When W5Al2C3 in R-3m (at 15 GPa) is calculated with r²SCAN, the V/N is 12.1 Å3/atom.

We ran PBE0 on tetragonal Cs2CuAuCl2Br4 in I4/mmm (-2% strain applied along the [100] axis) and found that its calculated lowest direct bandgap is 1.870 eV.

We ran PET-OMat-S+D3(BJ) (machine-learned potential) on Ga4C2SSe in I-4 and found that its Hill shear modulus is 64.36 GPa, its E_VRH is 159.4 GPa, its c11 is 164.0 GPa, its c12 is 65.05 GPa, its c13 is 74.58 GPa and its c33 is 158.6 GPa.

We ran r²SCAN on monoclinic InCrO2 in C2/m and found that its formation energy per atom is -1.88 eV atom⁻¹.

We ran HSE06 on Fe2CrCSn in P4/mmm (-2% biaxial strain in the (001) plane) and found that its net magnetic moment μ is 1.35 μB per atom.

We ran rigid-ion Morse (force field) on pseudobrookite-type Sc2TiO5 ((001) in-plane biaxial strain of +2.4%) and found that its strain energy E_s is 16.25 meV atom⁻¹ and its average of the two in-plane principal stresses (tension taken as positive) is 8.118 GPa.

We ran PBEsol on monoclinic AgSnBi in Cm and found that its average distance from the Ag site to its 6 nearest neighbors is 2.954 Å.

When Hf3Pt4 in I4/mmm is calculated with PET-OMAD-S (machine-learned potential), the Hill shear modulus is 64.82 GPa, the E_VRH is 171.5 GPa, the c11 is 204.7 GPa, the c12 is 145.7 GPa, the c13 is 123.5 GPa and the c33 is 260.7 GPa.

When tetragonal Nb5Ge3 (at 10 GPa) is calculated with HSE06, the calculated electronic band gap is 0.00 eV. Experimentally, Nb5Ge3 (I4/mcm) at ambient pressure has a band gap of 0 eV (a metal, no gap).

When cubic HfZr3Co4Fe4In4 in P-43m is calculated with MACE-MPA-0 (machine-learned potential), the min. optical phonon freq. at Γ (imag. as negative) is 90.57 cm⁻¹.

We ran HSE06 on PbSc2ZrO6 in R32 and found that its calculated lowest direct bandgap is 3.518 eV.

When trigonal Sc6C in P-31m is calculated with HSE06, the calculated electronic band gap is 0.00 eV.

When ferberite (FeWO4) in P2/c (+1.5% biaxial strain in the (001) plane) is calculated with r²SCAN, the cell length a is 4.748 Å, the b lattice parameter is 5.772 Å, the c-axis length is 4.904 Å, the density is 7.506 g/cc, the mean NN distance is 1.897 Å and the minimum first-shell distance around O is 1.817 Å. Experimentally, FeWO4 (P2/c) has a = 4.742, b = 5.716, c = 4.971 Å (single crystal, 300 K, single-crystal XRD, on the paper's own axes). Experimentally, unstrained FeWO4 (ferberite, P2/c) has a density of 7.51 g/cm³ (natural mineral).

When rhombohedral CaY2ZrO6 in R3 (shear strain of +2.25% between the [0001] and [11-20] directions) is calculated with PBEsol, the calculated electronic band gap is 4.57 eV.

We ran HSE06 on trigonal Ca3OTe2 in P-3m1 and found that its density is 4.285 g/cc, its mean NN distance is 2.882 Å, its cell length a is 4.103 Å, its c-axis length is 10.40 Å and its average distance from the O site to its 6 nearest neighbors is 2.682 Å.

We ran PET-OMAD-S (machine-learned potential) on tetragonal ordered IrIn0.2Al0.8 in P4/mmm and found that its Hill shear modulus is 92.04 GPa, its E_VRH is 241.2 GPa, its c11 is 354.7 GPa, its c12 is 130.7 GPa, its c13 is 169.7 GPa and its c33 is 266.3 GPa.

We ran LAK on Pb5SSe3Te in I4mm and found that its orientationally averaged effective hole mass (harmonic average) is 0.248 mₑ.

When monoclinic Zr4Pt2NiPd in Pm ((001) in-plane biaxial strain of -0.8%) is calculated with r²SCAN+rVV10, the near-Fermi-level density of states (DOS, window half-width ≈ 0.2 eV) is 0.713 states/eV per atom.

When tetragonal CS2 (carbon disulphide) in P42/mnm ((001)-plane biaxial strain: +2.25%, cell clamped out of plane) is calculated with rVV10 (remark: doubtful), the orientationally averaged effective hole mass (harmonic average) is 1.201 mₑ.

We ran PBEsol on tetragonal Ba2TlSbO6 in P4/mmm and found that its V/N is 15.1 Å3/atom.

When tetragonal HfZrTi2O8 in P422 is calculated with HSE06 (remark: doubtful: it includes the strain energy of another functional's geometry), the formation energy per atom is -3.43 eV atom⁻¹.

When Pt2Ni3 in I4/mmm is calculated with PBEsol, the aggregate shear-wave velocity V_S is 2.621 km s⁻¹ and the Debye temperature derived from elastic moduli is 377.4 K.

When orthorhombic Ag2Cu7 in Immm is calculated with EAM (force field), the bulk modulus B_0 is 120 GPa.

When rhombohedral KRuBi2O6 in R3 is calculated with GAM, the maximum site-projected spin moment is 1.992 Bohr magnetons.

We ran MS-B86bl on tetragonal Pt4Ag2InGa in P4/mmm ((001)-plane biaxial strain: +2%, cell clamped out of plane) and found that its near-Fermi-level density of states (DOS, window half-width ≈ 0.4 eV) is 0.294 states/eV per atom.

We ran rVV10 on trigonal NbPt3S3Se5 in P3m1 (+2.25% strain applied along the [0001] axis) and found that its V/N is 21.8 Å3/atom.

When full-Heusler MnCo2Si ((001)-plane biaxial strain: +2.4%, cell clamped out of plane) is calculated with HSE06, the near-Fermi-level density of states (DOS, window half-width ≈ 0.2 eV) is 0.268 states/eV per atom, the spin polarization near the Fermi level is 28.03 % and the maximum site-projected spin moment is 3.529 Bohr magnetons. Measurements on unstrained MnCo2Si (Heusler, Fm-3m) find an ordered moment of 3.57 μB (for Mn).

When CrHfF6 in R-3 is calculated with HSE06, the net magnetic moment μ is 0.50 μB per atom.

We ran PBEsol on orthorhombic MoPd4Ag in Pmmm ((010) in-plane biaxial strain of +1.2%) and found that its near-Fermi-level density of states (DOS, window half-width ≈ 0.2 eV) is 0.587 states/eV per atom, its strain energy E_s is 2.954 meV atom⁻¹ and its average of the two in-plane principal stresses (tension taken as positive) is 2.632 GPa.

We ran HISS on VPd2Au in P4/mmm and found that its V/N is 15.0 Å3/atom.

We ran HSE06 on monoclinic GaAl3P2Sb2 in Cm ((001) in-plane biaxial strain of +1%) and found that its longest Sb–neighbour distance in the first coordination sphere is 2.679 Å and its ε_⊥ (normal to the (001) plane) is -0.743 %.

We ran MGGAC on NiTi2S4 in C2/m and found that its near-Fermi-level density of states (DOS, window half-width ≈ 0.4 eV) is 0.421 states/eV per atom.